DFT results

We ran DFT-PBEsol on CuZn2CdO4 [Pm] and found that its V/N is 12.7 Å³/atom. We ran DFT-r2SCAN on Al2CuCo [P4/mmm] and found that its mean density of states in a window of roughly ±0.2 eV centred on E_F is 0.275 states/eV per atom, its ⟨v_F⟩ is 7.643 10⁵ m/s, its near-E_F spin polarization is -0.13 % and its largest atomic spin magnetic moment is 0.776 μ_B. We ran MACE-MPA-0 (machine-learned potential) on Sr2TiSnO6 [I4/m] (-1.2% biaxial strain in the (001) plane) and found that its strain energy per atom is 3.248 meV per atom and its avg. in-plane stress (+ = tension) is -3.414 GPa. When BiPb2GaO6 [Fm-3m] (lattice fixed to that of ScPb2BiO6) is calculated with BLYP, the theoretical band gap is 0.00 eV. When GaAl3Sb4 [Pmm2] is calculated with DFT-r2SCAN, the V/N is 28.3 Å³/atom. When Sn2S3Se [P3m1] is calculated with rev-vdW-DF2, the V/N is 23.9 Å³/atom. We ran MACE-MPA-0 (machine-learned potential) on MgAgAs-type SnAuHo ((001) plane strained biaxially by +2%) and found that its strain energy per atom is 8.518 meV per atom and its avg. in-plane stress (+ = tension) is 2.706 GPa. We ran HSE06@PBE on a 2D sheet of GaIn2Se3 and found that its CBM depth below vacuum is 3.83 eV. When ilmenite TiNiO3 is calculated with AM05, the net magnetic moment μ is 0.40 μB per atom. Experiment gives TiNiO3 (R-3) a saturation moment per atom of 0.446 μB (in a saturating field, 1.5 K, pulsed-field magnetisation). When Heusler Co2FeGe [Fm-3m] is calculated with DFT-PBEsol, the formation energy from the elements is -0.19 eV atom⁻¹. In experiments on it, the formation enthalpy is -46 kJ/mol (give or take 0.022, at 298 K, by direct synthesis calorimetry). When Mo3B [Cmcm] is calculated with DFT-PBEsol, the density is 9.582 g/cm³, the mean distance to the closest neighbouring atom is 2.312 Å, the a is 3.118 Å, the unit-cell parameter b is 9.132 Å, the unit-cell edge length c is 7.272 Å and the avg. NN distance at the Mo site (2 neighbors) is 2.319 Å. We ran r2SCAN+rVV10 on ZnSiN2 [R3m] (-3% biaxial strain in the (10-10) plane) and found that its V/N is 10.0 Å³/atom. We ran PBE0@PBE on GeSiO4 [Cmmm] (+0.75% biaxial strain in the (001) plane) and found that its theoretical E_g^dir is 5.182 eV. We ran rSCAN on CoCuRu [P3m1] and found that its theoretical band gap is 0.00 eV. We ran DFT-PBEsol on Pb3Si5 [Amm2] and found that its a is 3.948 Å, its unit-cell parameter b is 8.607 Å, its unit-cell edge length c is 12.46 Å, its density is 5.979 g/cm³, its mean distance to the closest neighbouring atom is 2.481 Å and its smallest first-neighbour distance of silicon is 2.368 Å. We ran PET-MAD-S 1.6 (machine-learned potential) on RbCdGeAs2 [P-1] (-3.6% uniaxial strain along [100], other dimensions held) and found that its strain energy per atom is 4.482 meV per atom and its uniaxial stress (+ tensile, − compressive) is -1.467 GPa.